compound, space group, case, experiment, functional, calculated smallest direct gap [eV]
LaHF2, "R3m, #160", -, -, HSE06+D3, 6.184
SrAl2O4, C2, -0.75% biaxial strain in the (010) plane, unstrained SrAl2O4 (P21): band gap 6.5 eV, HSE06, 6.088
RhAsSe, "Pca2_1, #29", cell parameters taken from RhAsS, -, DD-RSH-CAM+SOC, 2.022
2-manganese tetraphosphide, -, -1% (010) biaxial strain, "unstrained MnP4 (monoclinic 8-layer (8L), C2/c): band gap 0.28 eV (single crystal, thermal gap, twice the resistivity activation energy, resistivity vs temperature)", DD-RSH-CAM, 1.967
CuInZrSe3, P21/m, -, -, r²SCAN0, 1.631
CaSnF6, C2/m, -, -, HSE06, 8.098
thallium bismuth telluride, "R3m, #160", -, -, HISS, 1.025
CdSnZn2Te4, "I-4, #82", -, -, r²SCANh, 1.926